{"formula": "ordered Mg0.5Hg0.5Te(11-20) surface", "sg": "P3m1, No. 156", "case": "6.9 Å thick", "xc": "PBEsol", "VBM depth below vacuum [eV]": 5.4}
{"formula": "Sc4IrBi2", "sg": "C2/c", "case": "Cu substituting for Ir, 1 in 4", "xc": "LDA", "remark": "doubtful: it includes the strain energy of another functional's geometry", "substitutional energy [eV]": 1.7}
{"formula": "RbBS3", "sg": "P21/c", "expt.": "volume 23.33 Å³/atom (diffraction)", "xc": "r2SCAN", "V/N [Å³/atom]": 24}
{"formula": "CFKMnO3", "sg": "P-6c2, No. 188", "case": "neutral K monovacancy, simulation box of 42 atoms", "xc": "r2SCAN", "remark": "not the ground state", "calculated largest eigenvalue gap in the neighborhood of the Fermi level [eV]": 2.784, "calculated E_LUMO − E_HOMO [eV]": 0.000}
{"formula": "Ca2Ge4IrRh", "sg": "Amm2, No. 38", "case": "Ge-site Al (next to 1 Ge, 2 Ir and 1 Rh), on 1 of 16 sublattice sites", "xc": "r2SCAN", "density of electronic states g(E) within roughly 0.4 eV on either side of the Fermi level [states/eV per atom]": 0.384}
{"formula": "BrF2NaSn", "sg": "P2_1/m, No. 11", "xc": "PBEsol", "a [angstrom]": 6.570, "unit cell dimension b [angstrom]": 4.032, "cell parameter along the c axis [angstrom]": 7.885, "D_calc [g/cm³]": 4.223, "average nearest-neighbor distance [angstrom]": 2.363, "lattice angle β of the conventional cell [degrees]": 102.2}
{"formula": "AgTi2(101) surface", "sg": "I4/mmm, No. 139", "case": "5.6 Å thick", "xc": "HSE06", "workfunction [eV]": 3.4}
{"formula": "Sr2Rh5Ge4", "sg": "Fmmm", "case": "neutral Ge vacancy, 33-atom cell", "xc": "r2SCAN+SOC", "density of electronic states g(E) within roughly 0.4 eV on either side of the Fermi level [states/eV per atom]": 0.367}